{"compound": "rock-salt HfN", "space_group": "Fm-3m", "system": "(001) surface, 13.6 Å film", "method": "r2SCAN+SOC", "remark": "doubtful: it includes the strain energy of another functional's geometry", "surface energy σ [J/m²]": 1.63}
{"compound": "Ga3Te2Se", "space_group": "Cm, No. 8", "system": "freestanding sheet, 2L", "method": "PBE+D3(BJ)", "energy of cleavage [J/m²]": 0.34}
{"compound": "NbOCl3 (niobium(V) oxychloride)", "space_group": "P-42_1m, No. 113", "system": "N_O defect, 25% N doping", "method": "LDA", "remark": "doubtful", "computed largest eigenvalue gap in the neighborhood of the Fermi level [eV]": 1.458}
{"compound": "BiSbS3", "space_group": "C2/m", "method": "PBE+D3(BJ)", "computed Eg [eV]": 0.27}
{"compound": "AlSb (aluminum antimonide)", "space_group": "P3m1, No. 156", "method": "PBE", "lattice constant a [angstrom]": 4.396, "c [angstrom]": 7.228}
{"compound": "Ba2HfPbO6", "space_group": "P4/mmm", "method": "PBEsol", "remark": "doubtful", "computed largest eigenvalue gap in the neighborhood of the Fermi level [eV]": 1.606, "computed HOMO-LUMO gap [eV]": 1.606}
{"compound": "AgIn", "system": "(100) slab, around 7 Å in thickness, indices relative to the ordered structure's axes, outermost In exchanged for Al", "method": "PBE", "work function [eV]": 4.39}
{"compound": "Ca2SnO4 (calcium orthostannate)", "space_group": "Pbam, No. 55", "system": "(010)-oriented surface, 14.5-Å-thick slab", "method": "PBE+D3(BJ)", "computed Eg [eV]": 2.70, "experiment": "bulk Ca2SnO4 (Pbam): band gap = 5.05 eV"}
{"compound": "L12 MnPt3", "space_group": "Pm-3m", "system": "(111) surface, 4.5 Å film", "method": "LDA (VWN)", "remark": "doubtful", "mean density of states in a window of roughly ±0.2 eV centred on EF [states/eV per atom]": 1.204}
{"compound": "In2Al2AsSb3", "space_group": "Pm", "system": "neutral Al-on-In antisite (site 4 of 4), 32-atom cell", "method": "r2SCAN", "average nearest-neighbor outward relaxation at the defect site [angstrom]": -0.118, "largest atomic shift in the host crystal [angstrom]": 0.119}
{"compound": "KAgBr2 (10-10) surface", "space_group": "P-3m1, No. 164", "system": "14.7-Å-thick slab", "method": "PBEsol", "ionization potential [eV]": 5.33}
{"compound": "MnIrGe2", "space_group": "P6/mmm, No. 191", "method": "PBEsol", "cell volume per atom [Å3/atom]": 15.8}
{"compound": "BiSb3Se3Te3", "space_group": "Cm, No. 8", "system": "V_Se× defect (site 3 of 3), cell size N_atoms = 30", "method": "PBE+D3(BJ)", "average nearest-neighbor outward relaxation at the defect site [angstrom]": -0.180, "largest atomic shift in the host crystal [angstrom]": 0.538}
{"compound": "rock-salt barium selenide", "system": "H_i× defect, cell size N_atoms = 32", "method": "PBE", "net magnetic moment of the simulation cell (spin only) [μ_B]": 1, "largest local spin magnetic moment μ_spin [μ_B]": 0.181}
{"compound": "Ni4Mn3Al", "space_group": "Im-3m, No. 229", "method": "WC", "total magnetic moment per atom [Bohr magnetons per atom]": 1.59}
{"compound": "CdI2-type ferrous iodide", "system": "In_Fe defect, site fraction 1/8", "method": "rev-vdW-DF2", "lattice constant a [angstrom]": 4.022, "c [angstrom]": 6.633, "avg. dopant–NN distance (6 neighbors) [angstrom]": 2.940, "relative change in volume per atom [%]": 3.222}
{"compound": "CdAs2O6 (cadmium metaarsenate)", "space_group": "P-31m, No. 162", "system": "(11-20)-oriented surface, 7.3-Å-thick slab", "method": "PBE", "remark": "doubtful: it includes the strain energy of another functional's geometry", "surface energy σ [J/m²]": 0.95}
{"compound": "Al8Sb3As3Bi2", "space_group": "Fmm2, No. 42", "method": "PET-OMAD-S (machine-learned potential)", "heat of formation [eV per atom]": -0.15}
{"compound": "ordered Hf0.6Zr0.4N", "space_group": "C2/m, No. 12", "system": "O_N defect (next to 6 Hf), site fraction 1/15", "method": "revPBE", "remark": "doubtful: it includes the strain energy of another functional's geometry", "substitution energy [eV]": -0.71}
{"compound": "Ni4AuCuSn2", "space_group": "R-3m", "system": "neutral Ni-on-Sn antisite, 32-atom cell", "method": "r2SCAN+rVV10", "mean density of states in a window of roughly ±0.4 eV centred on EF [states/eV per atom]": 0.641}
{"compound": "CoNiGeSi (010) surface", "space_group": "Pmc2_1, No. 26", "system": "11.6-Å-thick slab", "method": "PBEsol", "mean density of states in a window of roughly ±0.2 eV centred on EF [states/eV per atom]": 0.357}
{"compound": "In (indium)", "space_group": "I4/mmm, No. 139", "system": "(101)-oriented surface, 8.1-Å-thick slab", "method": "PBE", "work function [eV]": 3.66, "experiment": "In (I4/mmm): work function = 4.12 eV"}
{"compound": "ordered Mg0.75Zn0.25I2", "space_group": "P-3m1, No. 164", "method": "LDA", "elastic stiffness constant C33 [GPa]": 38.94, "elastic stiffness constant C44 [GPa]": 10.67, "highest Γ-point phonon frequency of the simulation cell [cm-1]": 275.5, "mixing energy relative to MgI2 and ZnI2 in the P-3m1 structure [meV/atom]": 4.484, "Poisson's ratio from the Hill-averaged bulk and shear moduli": 0.279}
{"compound": "Nb2CN (100) surface", "space_group": "Imm2, No. 44", "system": "4.5-Å-thick slab", "method": "PBE", "mean density of states in a window of roughly ±0.2 eV centred on EF [states/eV per atom]": 0.752}
{"compound": "Pb3Si2C3", "system": "neutral Pb vacancy (next to 3 C) in a sheet, 32-atom cell, from the pure elements", "method": "PBEsol", "remark": "doubtful: it includes the strain energy of another functional's geometry", "formation energy E_f [eV]": 1.17}
{"compound": "RbTiPBr2", "space_group": "P-6m2, No. 187", "method": "PET-OMat-S (machine-learned potential)", "remark": "without LO-TO splitting", "ω_max(Γ) [cm-1]": 294}
{"compound": "WMoSi4", "space_group": "Pmmn", "system": "neutral B interstitial, 24-atom cell", "method": "LDA", "mean density of states in a window of roughly ±0.4 eV centred on EF [states/eV per atom]": 0.237}
{"compound": "Si3GeSn2", "space_group": "Imm2", "system": "(100) surface, 4.1 Å film, hydrogen-capped", "method": "PBE", "electron affinity (EA) [eV]": 3.33}
{"compound": "Pd (palladium)", "system": "(111)-oriented surface, 13.7-Å-thick slab", "method": "PET-OMat-S (machine-learned potential)", "surface energy σ [J/m²]": 1.27, "experiment": "Pd (fcc, Fm-3m): mean surface energy = 2.1 J/m²"}
{"compound": "Hf2SiGeO8", "space_group": "Immm", "method": "r2SCAN", "remark": "doubtful: it includes the strain energy of another functional's geometry", "mixing energy relative to HfGeO4 and HfSiO4 in the Cmmm structure [meV/atom]": 0.784}
{"compound": "Mg5Al3", "space_group": "C2, No. 5", "system": "Cd_Mg defect (site 3 of 3), 5% Cd doping", "method": "LDA", "mean density of states in a window of roughly ±0.4 eV centred on EF [states/eV per atom]": 0.408}
{"compound": "ordered PtGe0.5Si0.5", "space_group": "Pm, No. 6", "system": "Si_Ge× defect (site 2 of 4), 32-atom supercell, referenced to the pure elements", "method": "rev-vdW-DF2", "remark": "doubtful: it includes the strain energy of another functional's geometry", "formation energy E_f [eV]": -0.38}